Calculated properties

CoFeNi$_{6}$Pt$_{6}$ (Cm) by EAM (force field) => average volume per atom 13 Å³/atom
MnS$_{2}$ (R$\bar{3}$m) by DFT (LDA) (remark: doubtful: it relaxed to a cell whose proportions differ from the given one's by over 8%) => average volume per atom 18 Å³/atom; vs experimental value: MnS2 (Pa-3): volume 18.76 Å³/atom (diffraction)
SnGeN2 (Ima2) by PET-OMat-S (machine-learned potential) => average volume per atom 14 Å³/atom
Ta3TiMn8Al4 (Pm-3m) by SevenNet-0 (machine-learned potential) => average volume per atom 13 Å³/atom
VGe2 (Fmmm) by DFT-PBEsol => average volume per atom 14 Å³/atom
TiNiSi-type LaPdSn by DFT-r2SCAN => average volume per atom 25 Å³/atom
HfSe$_{4}$Sn (P2$_{1}$/m) by HSE06+D3 => average volume per atom 26 Å³/atom
Ti4Pt2SiGe3 (Amm2) by DFT-r2SCAN => average volume per atom 15 Å³/atom
Cu4Pt4Au (Imm2) by PET-OMAD-S (machine-learned potential) => average volume per atom 14 Å³/atom
BeTe$_{5}$Zn$_{4}$ (I$\bar{4}$) by SevenNet-l3i5 (machine-learned potential) => average volume per atom 28 Å³/atom
Si3GeC6 (Cm) by DFT-r2SCAN => average volume per atom 10 Å³/atom
Ag$_{2}$S$_{6}$TeV$_{3}$ (P$\bar{6}$2m) by DFT-r2SCAN => average volume per atom 18 Å³/atom; vs experimental value: volume 17.74 Å³/atom (293 K, diffraction)
BeGeN$_{2}$ (Pna2$_{1}$) by DFT-r2SCAN => average volume per atom 9 Å³/atom
ordered Sc$_{2}$Te$_{0.75}$S$_{0.25}$ (I4mm) by DFT-PBEsol => average volume per atom 24 Å³/atom
AlHf$_{4}$P (I422) by MACE-MPA-0 (machine-learned potential) => average volume per atom 19 Å³/atom
CaPdPtAu4 (I-4m2) by MACE-MPA-0 (machine-learned potential) => average volume per atom 19 Å³/atom
AuPSr (P2$_{1}$3) by PET-OMAD-S (machine-learned potential) => average volume per atom 23 Å³/atom
C$_{10}$HfTa$_{4}$Ti$_{3}$V$_{2}$ (Pm) by MACE-MPA-0 (machine-learned potential) => average volume per atom 11 Å³/atom
GeIn$_{4}$S$_{3}$ (Pmmn) by DFT-PBEsol => average volume per atom 26 Å³/atom
CuMgPdZr (F$\bar{4}$3m) by DFT-PBEsol => average volume per atom 16 Å³/atom
Cl$_{4}$CrCs$_{2}$I$_{2}$In (I4/mmm) by MACE-MPA-0 (machine-learned potential) => average volume per atom 37 Å³/atom
zircon O$_{4}$ScV by MACE-MPA-0 (machine-learned potential) => average volume per atom 12 Å³/atom; vs experimental value: volume 11.72 Å³/atom (diffraction)
Y3Zn2Al3 (Cmcm) by MACE-MPA-0 (machine-learned potential) => average volume per atom 22 Å³/atom
FePd$_{3}$Ti$_{4}$ (P4/mmm) by EAM (force field) => average volume per atom 16 Å³/atom
Rh$_{4}$Ti$_{3}$V (I4/mmm) by MACE-MPA-0 (machine-learned potential) => average volume per atom 15 Å³/atom
AlTaTi (P6$_{3}$/mmc) by EAM (force field) => average volume per atom 18 Å³/atom
gamma-N$_{4}$Sn$_{3}$ by DFT-HSE06 => average volume per atom 13 Å³/atom
Cd$_{2}$Hg$_{2}$S$_{5}$TeZn$_{2}$ (P1) by DFT-PBEsol => average volume per atom 24 Å³/atom
GaHfRu (P$\bar{6}$2m) by DFT-r2SCAN => average volume per atom 16 Å³/atom
CoO$_{3}$Rb$_{2}$ (Cmce) by DFT-PBEsol (remark: not the ground state) => average volume per atom 18 Å³/atom
Au$_{2}$La$_{3}$Mg$_{3}$Pd (P$\bar{6}$2m) by DFT-PBEsol => average volume per atom 24 Å³/atom
Fe (P6/mmm) by r2SCAN-L (remark: doubtful: it relaxed to a cell whose proportions differ from the given one's by over 8%) => average volume per atom 12 Å³/atom; vs experimental value: Fe (Im-3m): volume 11.76 Å³/atom (298 K, diffraction)